Calculated properties

At the Stillinger-Weber (force field) level, CdZn₂HgSe₃Te (space group Cm, No. 8) (Cm order with 67% unlike pairs) shows a mean atomic volume of 26.7 Å3/atom.
According to PBEsol+DMFT, NiAl (space group R3̄m, No. 166) has a calculated electronic band gap of 0.00 eV. Measurements on NiAl (CsCl structure, Pm-3m) find a band gap of 0 eV (metallic, no gap).
According to PBEsol, Li2NiIn (space group F-43m) (on the lattice of Li2PtIn) has a Debye temperature from elastic wave velocities of 299.9 K.
At the PBEsol level, Na₂InGaSe₄ (space group Amm2, No. 38) shows an electron band mass of 0.16 m0.
At the HSE06+D3 level, SeO₂ (space group Pmc2₁, No. 26) (at 1 GPa) shows a calculated Eg^dir of 5.591 eV.
At the LDA level, Nb₃Ru₄Cu (space group I4/mmm, No. 139) (remark: doubtful: it includes the strain energy of another functional's geometry) shows an E_form of -0.20 eV atom⁻¹.
According to r2SCAN, Sc₃TaSn₂ (space group P3̄m1, No. 164) has a density ρ of 7.212 g/cc, a mean NN distance of 2.916 Å, a lattice parameter along the a axis of 4.935 Å, a c of 6.039 Å and a mean bond length between the Sc site and its 14 nearest neighbours of 3.238 Å.
At the MACE-MPA-0 (machine-learned potential) level, Sc₂IrAgAl₄ (space group Amm2, No. 38) (remark: without LO-TO splitting) shows a highest-frequency Γ mode without LO–TO splitting of 365 cm^-1.
According to MS1, Ti₃TaAl₂N₂ (space group P3̄m1, No. 164) (-1% uniaxial strain along [11-20]) has a density of electronic states g(E) within roughly 0.4 eV on either side of the Fermi level of 0.357 states/eV per atom.
At the LDA level, SrVF6 (space group R-3m) shows a magnetization M of 0.12 μB/atom.
At the PET-OMat-S (machine-learned potential) level, Ba₅Ga (space group P4/mmm, No. 123) shows an E_form of -0.12 eV atom⁻¹.
According to PBEsol, BaGe₇P₁₂ (space group R3̄, No. 148) has a mean atomic volume of 21.2 Å3/atom.
According to HSE12, rock-salt AlN (-3% uniaxial strain along [110], other dimensions held) has a calculated Eg^dir of 8.264 eV, a reciprocal of the direction-averaged inverse hole effective mass of 0.592 m0, an energy difference ΔE with respect to the unstrained lattice of 16.88 meV atom⁻¹ and a uniaxial stress (+ tensile, − compressive) of -22.71 GPa. As measured, AlN (F-43m) has a smallest direct gap of 5.93 eV (film, spectroscopic ellipsometry).
According to r2SCAN, Pu₄LuCo₃ (space group I4/mcm, No. 140) (remark: doubtful) has a magnetization M of 2.62 μB/atom.
At the PBEsol level, TaFeGa₅ (space group P4/mmm, No. 123) (-0.75% biaxial strain in the (001) plane) shows a R at 589 nm of 52.09 %, a real part of the complex refractive index at 589 nm of 3.290, an extinction coefficient κ (λ = 589 nm) of 3.010, a real part of the complex refractive index at 193 nm of 1.317 and an extinction coefficient κ (λ = 193 nm) of 3.116.
At the r2SCAN level, BaSrAl₂F₁₀ (space group Imm2, No. 44) shows an E_form of -3.86 eV atom⁻¹.
According to HSEsol, La₃Sn₄Ge₂ (space group C2/m, No. 12) has a calculated electronic band gap of 0.00 eV.
At the OFR2 level, Ti₃GaC (space group Pm3̄m, No. 221) shows a density of electronic states g(E) within roughly 0.2 eV on either side of the Fermi level of 0.601 states/eV per atom.
According to r2SCAN, Cs2KHfOF5 (space group I4mm) has a calculated Eg^dir of 5.490 eV.
At the PBEsol+D3 level, Au₂SnSb (space group P4/mmm, No. 123) shows a calculated electronic band gap of 0.00 eV.
At the PBEsol level, Hf₂CoIn (space group P4/mmm, No. 123) (spins ferromagnetic) shows a mean atomic volume of 18.1 Å3/atom.
At the r2SCAN+SOC level, La3NbO7 (space group Pnma) (+1.2% biaxial strain in the (100) plane) (remark: doubtful) shows a reciprocal of the direction-averaged inverse hole effective mass of 3.290 m0.
According to WC, kyanite (Al₂SiO₅) has a calculated Eg^dir of 5.778 eV. As measured, it has a band gap of 9.4 eV (kyanite, 300 K, normal-incidence specular reflectance).
At the PBEsol level, Os₃Si (space group Fm3̄m, No. 225) shows a density of electronic states g(E) within roughly 0.2 eV on either side of the Fermi level of 1.361 states/eV per atom and a Fermi velocity averaged over the Fermi surface of 2.889 10⁵ m/s.
At the HSE06 level, triclinic CaGe₂O₅ (+3% biaxial strain in the (010) plane) shows a calculated electronic band gap of 4.10 eV.
According to PBEsol, ordered GeS₀.₂Se₀.₈ (space group I4/m, No. 87) has a mean atomic volume of 21.0 Å3/atom.
According to PBEsol, USn (space group I4₁/amd, No. 141) has a mean atomic volume of 23.6 Å3/atom.
According to r2SCAN+rVV10, ordered Ta₀.₂Nb₀.₈Mo (space group P4/mmm, No. 123) (remark: doubtful) has a density of electronic states g(E) within roughly 0.2 eV on either side of the Fermi level of 0.647 states/eV per atom.
At the HISS+SOC level, GaAsS₄ (space group I4̄, No. 82) (remark: without LO-TO splitting) shows a highest-frequency Γ mode without LO–TO splitting of 444 cm^-1.
At the r2SCAN+rVV10 level, C₁₀H₁₀F₆ClN₂P (space group C2/m, No. 12) (+1.5% shear strain between [100] and [010]) (remark: doubtful) shows a reciprocal of the direction-averaged inverse hole effective mass of 6.048 m0.
At the MACE-MPA-0 (machine-learned potential) level, Cs2PtTe2 (space group Immm) shows an E_form of -0.85 eV atom⁻¹.
At the r2SCAN level, WPd2Pt (space group I4/mmm) (+4.5% biaxial strain in the (001) plane) shows a mean atomic volume of 15.5 Å3/atom.